Computed values

* Pt1 Si1 V1 [P6₃/mmc], biaxially strained by +1.5% in the (0001) plane: CHGNet 0.3.0 (machine-learned potential) cell volume per atom 14.0 Å^3/atom
* Ni1 Pd1 [R3̄m]: MACE-MPA-0 (machine-learned potential) cell volume per atom 13.4 Å^3/atom
* Nb1 O6 Pb2 Sn1 [Pmm2]: SevenNet-0 (machine-learned potential) cell volume per atom 16.5 Å^3/atom
* O8 Si2 Sn1 Ti1 [Pmmm]: DFT (PBEsol) cell volume per atom 9.6 Å^3/atom
* Al1 In1 O2 Se1 [P2/m], at 10 GPa: DFT (PBEsol) cell volume per atom 13.7 Å^3/atom
* Hf5ZrN6 [P-6m2]: r2SCAN meta-GGA cell volume per atom 11.6 Å^3/atom
* hexagonal tungsten disilicide, biaxially strained by +2% in the (112̄0) plane: r2SCAN meta-GGA cell volume per atom 13.8 Å^3/atom; vs experimental value: unstrained WSi2 (I4/mmm): volume 13.48 Å³/atom (diffraction)
* chalcopyrite NaPN₂, biaxially strained by -2.4% in the (001) plane: DFT (PBE) cell volume per atom 11.0 Å^3/atom; vs experimental value: unstrained NaPN2 (I-42d): volume 10.78 Å³/atom (diffraction)
* B2 RuAl [Pm-3m]: DFT (PBE) cell volume per atom 13.5 Å^3/atom; vs experimental value: volume 13.39 Å³/atom (diffraction)
* Si4 Ti1 V1 [F222], biaxially strained by +1% in the (100) plane: r2SCAN meta-GGA cell volume per atom 13.4 Å^3/atom
* Co1 Fe1 Ni1 Pt1 [Pmmm]: RPBE cell volume per atom 12.8 Å^3/atom
* NbBi [I41md]: PET-MAD-S 1.6 (machine-learned potential) cell volume per atom 23.1 Å^3/atom
* Mn2 O7 Sn2 [Fd3̄m]: PBE+U cell volume per atom 12.2 Å^3/atom
* NiAu [R-3m]: MACE-MPA-0 (machine-learned potential) cell volume per atom 14.8 Å^3/atom
* Nb1 O6 Sn1 Sr1 Ti1 [F4̄3m], biaxially strained by +0.75% in the (001) plane: DFT (PBE) cell volume per atom 13.0 Å^3/atom
* CoPt2NiAl4 [Amm2], +4.5% biaxial strain in the (001) plane: PET-OMat-S (machine-learned potential) cell volume per atom 14.0 Å^3/atom
* BST50 [P4/mmm]: DFT (PBE) cell volume per atom 12.8 Å^3/atom
* Hf3 N6 Nb2 Si1 [P3̄m1], +1% uniaxial strain parallel to [112̄0]: DFT (PBEsol) cell volume per atom 10.6 Å^3/atom
* Mo1 S2 Te2 W1 [P3m1]: rVV10 cell volume per atom 22.4 Å^3/atom
* PtCu2 [I4/mmm]: DFT (PBE) cell volume per atom 13.3 Å^3/atom
* α-Sn [Fd-3m], at 2 GPa: DFT (PBE) cell volume per atom 35.1 Å^3/atom; vs experimental value: Sn (Fd-3m) at ambient pressure: volume 34.19 Å³/atom (diffraction)
* BaCd2CSe [P3m1], +2% biaxial strain in the (0001) plane: DFT-LDA cell volume per atom 22.9 Å^3/atom
* Ga3 In1 S1 Se3 [P3m1], biaxially strained by +0.8% in the (0001) plane: DFT-LDA cell volume per atom 24.2 Å^3/atom
* oP10-iron tetraboride, biaxially strained by -2.4% in the (100) plane: SCAN cell volume per atom 6.9 Å^3/atom; vs experimental value: unstrained FeB4 (Pnnm): volume 7.28 Å³/atom (diffraction)
* S1 Sb4 Se2 Te3 [Cm]: PBE+D3(BJ) cell volume per atom 28.3 Å^3/atom
* C15 LaNi₂: MACE-MPA-0 (machine-learned potential) cell volume per atom 16.6 Å^3/atom; vs experimental value: volume 15.86 Å³/atom (diffraction)
* SiGe [Pmma], at 6 GPa: GFN1-xTB (tight binding) cell volume per atom 21.7 Å^3/atom
* Fe3Ni4 [C2/m], -3% biaxial strain in the (100) plane: PET-OMat-S (machine-learned potential) cell volume per atom 10.4 Å^3/atom
* Co3 Fe4 Rh1 [P4/mmm], biaxially strained by -1.2% in the (001) plane: MACE-MPA-0 (machine-learned potential) cell volume per atom 12.1 Å^3/atom
* high-pressure rhombohedral KO₃Cl: DFT (PBEsol) cell volume per atom 16.2 Å^3/atom; vs experimental value: KO3Cl (P21/m): volume 17.05 Å³/atom (diffraction)
* mercuric telluride [Pm3̄m]: r2SCAN meta-GGA cell volume per atom 27.3 Å^3/atom; vs experimental value: HgTe (F-43m): volume 33.50 Å³/atom (diffraction)
* rock-salt magnesium sulphide: MACE-MPA-0 (machine-learned potential) cell volume per atom 17.7 Å^3/atom; vs experimental value: volume 17.61 Å³/atom (diffraction)